Formula, Space group, Case, Theory, Remark, Result, experiment
Ti13Ni2, No. 2, "(110) facet, 8.3 Å thick", HSE06, doubtful: it includes the strain energy of another functional's geometry, surface energy 2.2 J/m², -
Rb2PdI6, No. 87, "(101) facet, 19.0 Å thick", LAK, -, electron affinity (EA) 5.1 eV, -
V8Cr, I4/mmm, "(100) surface, 17.7 Å film", HSE03, doubtful: it includes the strain energy of another functional's geometry, surface energy 2.5 J/m², -
Ba3V2O8, R-3m, "P substituting for O (5-fold site), 12.5% P", r2SCAN0, doubtful, calculated largest eigenvalue gap in the neighborhood of the Fermi level 2.106 eV, "undoped Ba3V2O8 (R-3m): band gap = 3.8 eV (powder, diffuse reflectance)"
HfSi2, C2/c, "Co substituting for Si (next to 4 Hf and 4 Si), 1 in 20", r²SCAN, -, electronic DOS in a window of about ±0.4 eV centered on the Fermi energy 0.313 states/eV per atom, -
Zr2Al3, Fdd2, "(100) surface, 11.9 Å film", N12, -, electronic DOS in a window of about ±0.2 eV centered on the Fermi energy 0.681 states/eV per atom, -
CoNi3Cu10, C2, -, HISS, doubtful: it includes the strain energy of another functional's geometry, ΔE_mix vs. Immm Co2Cu5 and Immm Ni2Cu5 -12.02 meV/atom, -
CdAs2, No. 98, -, r²SCAN, -, unit cell dimension a 8.051 Å; cell length c 4.707 Å, "a = 7.95, c = 4.67 Å (powder, X-ray diffraction)"
Rb2CdF2Cl2, No. 139, -, PET-MAD-S 1.6 (machine-learned potential), -, volume per atom 24 Å^3/atom, -
Sn2PtSe6, No. 162, -, rev-vdW-DF2, -, E_f -0.4 eV per atom, -
Sc2CoAs, No. 38, "(110) facet, 7.8 Å thick", r²SCAN, -, ionisation energy 3.8 eV, -
La3BiSe2, No. 164, "(10-10) facet, 15.2 Å thick", rev-vdW-DF2, doubtful: it includes the strain energy of another functional's geometry, surface energy 1.1 J/m², -
TaCo2NiSi5, No. 156, -, HSE06, -, calculated energy band gap 0.0 eV, -
Y2Co2In, P4/mbm, -, r²SCAN, doubtful: it relaxed to a cell whose proportions differ from the given one's by over 8%, C13 62.44 GPa; C33 104.7 GPa; C44 56.10 GPa; largest atomic spin magnetic moment 1.552 μB; Poisson's ratio from the Hill-averaged bulk and shear moduli 0.282; longitudinal sound speed in the polycrystalline material 4.308 km/s, -
YRu6As4, No. 187, -, HSEsol, -, electronic DOS in a window of about ±0.4 eV centered on the Fermi energy 0.352 states/eV per atom, -
La2Pd3IrSn4, No. 115, "point defect V_La^{0}, 30-atom host supercell, chemical potentials taken from the elemental phases", N12, doubtful: it includes the strain energy of another functional's geometry, formation enthalpy 4.3 eV, -
Ir3Rh, No. 139, -, r2SCAN+rVV10, -, electronic DOS in a window of about ±0.2 eV centered on the Fermi energy 0.956 states/eV per atom, -
AgSnInSe3, No. 63, -, HSE06, -, calculated E_g (direct) 1.565 eV, -
CaRu2BGe2, No. 123, -, revTPSS, -, electronic DOS in a window of about ±0.4 eV centered on the Fermi energy 0.364 states/eV per atom, -
TaPt2Se4STe, Cm, -, r2SCAN+D3(BJ), -, electronic DOS in a window of about ±0.4 eV centered on the Fermi energy 0.312 states/eV per atom; ΔE_mix vs. Cm TaPt2Se5Te and Cm TaPt2S5Te 4.680 meV/atom, -
MgHgPb2S2Se2, P2/m, -, r²SCAN, -, volume per atom 25 Å^3/atom, -
Cs2UI6, No. 225, -, GGA-PBEsol, -, volume per atom 45 Å^3/atom, -
LuAlSi, No. 63, "(100) facet, 7.9 Å thick", GGA-PBEsol, doubtful, electronic DOS in a window of about ±0.2 eV centered on the Fermi energy 0.464 states/eV per atom, -
Ta2O5, No. 65, "point defect Si_O (site 1 of 3), sublattice concentration 1/20", r²SCAN, -, unit cell dimension a 3.847 Å; unit-cell edge length b 12.98 Å; cell length c 3.972 Å; average nearest-neighbor distance at the 2-coordinate dopant site 1.710 Å; relative change in volume per atom 2.808 %, -
Co2NiAl, No. 119, "(100) facet, 7.3 Å thick", LDA, -, surface energy 2.8 J/m², -
CuGeO3, C2/m, -, r2SCAN+D3(BJ), not the ground state; doubtful, directionally averaged hole effective mass (harmonic mean) 2.114 m0, -
Mg2FeH6, No. 225, "point defect V_Mg^{0}, 36-atom supercell", PBEsol0, -, calculated ε(lowest unoccupied) − ε(highest occupied) 0.871 eV; net spin magnetisation per cell 2 μB; largest atomic spin magnetic moment 0.600 μB, -
Al6Ge5, No. 167, "point defect Ga_Ge (6-fold site), sublattice concentration 1/30", HSE06, -, calculated largest eigenvalue gap in the neighborhood of the Fermi level 0.710 eV; calculated ε(lowest unoccupied) − ε(highest occupied) 0.000 eV, -
HgZn2Se3, Cc, -, PET-OMat-S (machine-learned potential), -, lowest q = 0 optical phonon frequency ν_opt (minus sign if imaginary) 30.27 cm⁻¹, -
rutile VO2, -, "(101) facet, 9.5 Å thick", r²SCAN, -, net magnetic moment μ 0.3 Bohr magnetons per atom, -
Y6RuIn2, No. 157, -, LDA, -, electronic DOS in a window of about ±0.4 eV centered on the Fermi energy 1.263 states/eV per atom, -
Ba5Sr4, No. 139, "point defect Sr_i^{0}, 27-atom simulation cell, Ba-rich chemical potentials", GGA-PBEsol, -, formation enthalpy 1.9 eV, -